* GaClBr2 (P1), on the lattice of InClBr2: DD-RSH-CAM+SOC calculated bandgap energy 4.76 eV
* LaCu4In (F-43m, no. 216): HSE06 calculated bandgap energy 0.33 eV
* Au2In2S3Se (C2, no. 5): HSE06 calculated bandgap energy 2.31 eV
* In4PAs3 (I-42m, no. 121): r²SCAN calculated bandgap energy 0.31 eV
* CsRbSn2O3 (R-3m, no. 166), -2.4% (10-10) biaxial strain, out-of-plane dimension fixed: SCAN+rVV10 calculated bandgap energy 1.12 eV
* AgNCO (Cmcm), -1% biaxial strain in the (100) plane: LDA (remark: doubtful: it relaxed to a cell whose proportions differ from the given one's by over 8%) calculated bandgap energy 1.56 eV; vs measured: unstrained AgNCO (Cmcm): optical gap 4.0 eV (optical)
* tetradymite-type Bi2Te2Se, [11-20], [1-100] shear strain component = +3.6%: HSE06+D3(BJ) calculated bandgap energy 0.30 eV; vs measured: Bi2Te2Se (R-3m): band gap 0.3 eV (n-type)
* Na2Mg2AsBi (P4mm, no. 99): r²SCAN calculated bandgap energy 0.85 eV